| Formula | Symmetry | Case | Functional | Remark | Result | experiment |
|---|---|---|---|---|---|---|
| triclinic MnCrF₄ | P1̄, No. 2 | - | r²SCAN+U | the magnetic order is undecided | largest atomic moment 4.21 μB; magnetisation 0.60 T; lead of parallel spins over the best other order -5 meV per magnetic atom | - |
| tetragonal SmGa₄ | I4/mmm, No. 139 | - | DFT-PBEsol | - | energy to lift an f electron into the empty bands, in the Hubbard-I limit 6.3 eV | - |
| C3HS5Cl | P1 | - | r²SCAN+D4 | - | volume 18.4 Å³/atom | - |
| hexagonal AgC | P6̄m2, No. 187 | - | DFT-r2SCAN | - | volume 19.1 Å³/atom | - |
| hexagonal YSb | P6₃/mmc, No. 194 | - | r²SCAN+rVV10, from the Fermi surface | - | mean plasma frequency 1.75 eV | - |
| orthorhombic Ba₂YInTe₅ | Cmc2₁, No. 36 | - | r²SCAN+rVV10 | - | bulk modulus 33 GPa | - |
| orthorhombic CoRuP | Pnma, No. 62 | - | r²SCAN+rVV10 | - | density 9.18 g/cm³; cohesive energy 5.59 eV/atom; states at Fermi level 0.518 per eV per atom | - |
| Hf2Re3Fe | P63/mmc | double counting: fixed, kelvin: 600 | PBEsol+DMFT at 600 K with a fixed double counting, paramagnetic | - | paramagnet's gap by DMFT 0.0 eV; mass enhancement by DMFT 1.4; electronic heat capacity coefficient γ by DMFT, per formula unit 19.2 mJ/(mol K²); paramagnet's largest lasting local moment along one axis by DMFT 0.9 μB; largest instantaneous local moment along one axis by DMFT 2.01 μB | - |
| monoclinic Pb₂Fe₃O₈ | C2/m, No. 12 | - | DFT-r2SCAN | - | density 7.33 g/cm³; energy above competing phases 84 meV/atom; cohesive energy 4.59 eV/atom; states at Fermi level 0.20 per eV per atom | - |
| rhombohedral Bi₂TeO₆ | R3̄, No. 148 | - | r²SCAN+D3 | - | theoretical band gap 3.29 eV | - |
| tetragonal Rb₄NaCr₃F₁₂ | I4₁md, No. 109 | - | a study of an altermagnet's splitting in HSE06 (with r²SCAN+U's k-mesh correction) | from a coarse k-mesh | mean altermagnetic splitting in HSE06 0.048 eV | - |
| elpasolite-type Rb2NaAlF6 | Fm-3m | - | DFT-PBE | - | net magnetic moment 0.00 μB/atom | - |
| cubic MgTiGa₆ | Fm3̄m, No. 225 | - | DFT-r2SCAN | - | formation energy -0.13 eV/atom | - |
| hexagonal BaGe₂ | P6/mmm, No. 191 | - | DFT-r2SCAN | - | volume 28.3 Å³/atom | BaGe2 (I41/amd): volume 27.93 Å³/atom (diffraction) |
| TlMnCl3 | Pnma | - | r²SCAN+rVV10 | - | largest atomic moment 4.37 μB; magnetisation 0.00 T; lead of parallel spins over the best other order -71 meV per magnetic atom | TlMnCl3 (phase not stated): ordered moment 4.7 μB (for Mn, 77 K) |
| tetragonal Eu₂Nb₅O₉ | P4/mmm, No. 123 | - | DFT-PBE | - | volume 13.1 Å³/atom | - |
| orthorhombic BeMnF₄ | Cmcm, No. 63 | - | r²SCAN+U | - | theoretical least direct gap 4.78 eV | - |
| trigonal Li₂NpN₂ | P3̄m1, No. 164 | - | DFT-r2SCAN | - | volume 11.7 Å³/atom | - |
| hexagonal La₂AgAl₃ | P6/mmm, No. 191 | - | DFT-r2SCAN | - | formation energy -0.46 eV/atom | - |
| monoclinic Li₂WTcO₆ | Pc, No. 7 | - | r²SCAN+U | - | formation energy -2.15 eV/atom | - |
| triclinic CsMo₃Te₆ | P1̄, No. 2 | without spin polarization | r²SCAN+rVV10 | - | formation energy -0.46 eV/atom | - |
| monoclinic YS₂ | P2₁/c, No. 14 | - | DFT-PBE | - | density 4.19 g/cm³; energy above competing phases 27 meV/atom; cohesive energy 5.18 eV/atom | YS2 (phase not stated): density 4.35 g/cm³ (x-ray) |
| orthorhombic SrCa₂F₆ | Immm, No. 71 | - | a fit to the RPA's screening (on r²SCAN's bands) | - | inverse range of the screening 1.50 Å⁻¹ | - |
| tetragonal NaV₂F₆ | P4₂nm, No. 102 | - | DFT-HSE06 | - | band gap by HSE06 1.04 eV | - |